Simulation summary

Compound & Space group & expt. & Functional & V/N [Å3/atom] \\
\hline
Fr2CuAgTiTe4 & #21 & - & PET-MAD-S 1.6+D3(BJ) (machine-learned potential) & 34.7 \\
CaAg5Ga & I-4m2 & - & PET-OMAD-S (machine-learned potential) & 18.5 \\
aluminum orthoarsenate & #82 & AlAsO4 (P3121): volume = 13.61 Å³/atom (173 K, diffraction) & hybrid DFT (HSE06) & 16.9 \\
Sn2PbS2I2 & #12 & - & SCAN+rVV10 & 33.6 \\